Simulation summary

Task: estimate the DFT (PBEsol) result for Be₂MgSSe₂ in Cc.
Answer: directionally averaged hole effective mass (harmonic mean) 0.471 m0, shear modulus (VRH average) 34.72 GPa, isotropic Young's modulus in the Voigt–Reuss–Hill (VRH) scheme 89.56 GPa, maximum phonon frequency at Γ (simulation cell) 548.2 cm⁻¹, excess enthalpy over a mechanical mixture of Cc MgBe₂Se₃ and Cc MgBe₂S₃ -6.951 meV/atom and Poisson's ratio νH in the Hill approximation 0.290

Task: estimate the PET-MAD-S 1.6 (machine-learned potential) result for GeNbSiV in Pmm2.
Answer: shear modulus (VRH average) 42.44 GPa, isotropic Young's modulus in the Voigt–Reuss–Hill (VRH) scheme 116.3 GPa, Poisson's ratio νH in the Hill approximation 0.370, isotropic aggregate VP 5.532 km s⁻¹, shear sound speed (polycrystalline) 2.513 km s⁻¹ and Debye temperature ΘD from the average sound velocity 341.2 K

Task: estimate the DFT (PBEsol) result for Co₂HfSc₃ in Fmm2 (remark: without LO-TO splitting).
Answer: highest optical phonon frequency at Γ 239 cm⁻¹

Task: estimate the DFT (PBEsol) result for CdHg4Te5 in I-4m2.
Answer: ΔEf -0.2 eV/atom

Task: estimate the DFT (PBEsol) result for KLaS2 in R-3m.
Answer: theoretical direct gap Eg,dir 2.762 eV

Task: estimate the PET-OMAD-S (machine-learned potential) result for BHf₄N₃ in Pm-3m.
Answer: lowest q = 0 optical phonon frequency ν_opt (minus sign if imaginary) 138.6 cm⁻¹

Measurements on PbSe0.5Te0.5 (alloy, Fm-3m) at ambient pressure find a band gap of 0.3 eV (300 K, optical gap).
Q: What does HISS give for Pb₂SeTe in P3m1 (at 0.5 GPa)?
A: The theoretical direct gap Eg,dir is 1.344 eV.

Task: estimate the AM05 result for YAgTe2 in P2/m.
Answer: average volume per atom 30 Å³/atom